Computed values

| crystal | space group | system | theory | result | experimental value |
|---|---|---|---|---|---|
| CuGeO2 | P4/nmm | keeping the SnGeO2 lattice | r2SCAN meta-GGA | DOS within ~0.2 eV of E_F 0.241 states/eV per atom | - |
| rock-salt ScS | Fm-3m | - | BLYP | DOS within ~0.2 eV of E_F 0.606 states/eV per atom; average v_F 6.492 10⁵ m/s | - |
| Sr2HfNbO6 | P4/mmm | - | r2SCAN meta-GGA | cell volume per atom 13.6 Å^3/atom | - |
| cubic BaZrO3 | Pm-3m | ε_biax = +1% in the (111) plane | rigid-ion Morse (force field) | cell volume per atom 14.9 Å^3/atom | unstrained BaZrO3 (Pm-3m): volume = 14.73 Å³/atom (diffraction) |